Simulation summary

compound; space group; case; expt.; method; result
wurtzite AlP; P63mc; at 4 GPa; AlP (F-43m) at ambient pressure: electronic permittivity = 7.54, refractive index = 3.03 (near band-gap wavelength); DFT (PBEsol); "lowest optical phonon frequency at Γ (imaginary shown as negative) 89.35 1/cm; ε∞ (isotropic average) 8.395; n_avg (long-wavelength limit, mean over directions) 2.897; signed birefringence (nε − nω) 0.067"
c-boron nitride; -; +3% (111) biaxial strain; unstrained BN (F-43m): volume = 5.91 Å³/atom (diffraction); DFT (PBE); average volume per atom 6.3 Å³/atom